We ran DFT-r2SCAN on Li3VO4·8H2O (P1) (remark: signs depend on the cell's orientation) and found that its second-harmonic coefficient (d33) is -0.29 pm/V, its second-harmonic coefficient (d16) is 0.23 pm/V, its second-harmonic coefficient (d32) is -0.23 pm/V and its second-harmonic coefficient (d14) is -0.03 pm/V.

When ZnGeAs2 (I-42d) is measured, the highest zone-centre phonon is 276 cm⁻¹ (room-temperature micro-Raman). We ran DFT-r2SCAN on chalcopyrite ZnGeAs2 (I-42d) (remark: without LO-TO splitting) and found that its top optical phonon is 272 cm-1.

When orthorhombic LiLa$_4$AuO$_8$ (Cmmm) is calculated with DFT-HSE06, the electronic permittivity is 4.22, the refractive index is 2.05, the birefringence is 0.123, the reflectance below the gap is 0.119 and the electronic polarisability is 25.5 Å³ per formula unit.

We ran DFT-r2SCAN on orthorhombic HoScS$_3$ (Pnma) and found that its vibrational free energy (50 K) is 38 meV/atom, its vibrational free energy (100 K) is 34 meV/atom, its vibrational free energy (200 K) is 18 meV/atom, its vibrational free energy (298 K) is -8 meV/atom, its vibrational free energy (600 K) is -131 meV/atom and its vibrational free energy (1000 K) is -352 meV/atom.

When rhombohedral NiFeO$_3$ (R3) is calculated with r2SCAN+U and HSE06, the elastic constant (C11) is 331 GPa, the elastic constant (C12) is 146 GPa, the elastic constant (C13) is 120 GPa, the elastic constant (C33) is 273 GPa, the elastic constant (C44) is 92.5 GPa and the elastic constant (C14) is 2.9 GPa.

We ran DFT-r2SCAN on orthorhombic LaOS (Cmce) (at T = 600 K) and found that its lattice thermal conductivity is 2.9 W/(m K), its isotopically pure lattice thermal conductivity is 2.9 W/(m K), its lattice thermal conductivity in 100 nm grains is 2.3 W/(m K), its lattice thermal diffusivity is 1.4 mm²/s, its isochoric heat capacity is 2.05 MJ/(m³ K) and its heat capacity weighted anharmonic linewidth percent of frequency is 4.8.

When tetragonal Zr$_2$FePtBi$_2$ (I$\bar{4}$2d) (at T = 600 K) is calculated with DFT-r2SCAN, the lattice thermal conductivity is 3.4 W/(m K), the isotopically pure lattice thermal conductivity is 3.4 W/(m K), the lattice thermal conductivity in 100 nm grains is 2.4 W/(m K), the lattice thermal diffusivity is 1.8 mm²/s, the isochoric heat capacity is 1.92 MJ/(m³ K) and the heat capacity weighted anharmonic linewidth percent of frequency is 1.5.

We ran DFT-r2SCAN on löllingite (FeAs$_2$) and found that its mean linear thermal expansion (1000 K) is 8.6 ppm/K and its mean linear thermal expansion (1300 K) is 8.7 ppm/K.

When tetragonal Cu$_2$GaBSe$_4$ (I$\bar{4}$) is calculated with DFT-r2SCAN, the isochoric specific heat at 298 K is 0.343 J/(g K).

We ran DFT-r2SCAN on trigonal KNiIO$_6$ (P312) (remark: signs depend on the cell's orientation) and found that its second-harmonic coefficient (d22) is 12.4 pm/V.

When trigonal ordered Mg$_{0.5}$Cd$_{0.5}$Te (P3m1) is calculated with r2SCAN+rVV10, the non-polar reference's energy above the crystal is 119 meV/atom.

We ran HSE06 + spin-orbit coupling on electrons in Bi3O3S (R-3) and found that its Seebeck coefficient at 600 K (doping 1e+18 per cm³) is -1 μV/K, its Seebeck coefficient at 600 K (doping 1e+19 per cm³) is -2 μV/K, its Seebeck coefficient at 600 K (doping 1e+20 per cm³) is -4 μV/K and its Seebeck coefficient at 600 K (doping 1e+21 per cm³) is -18 μV/K.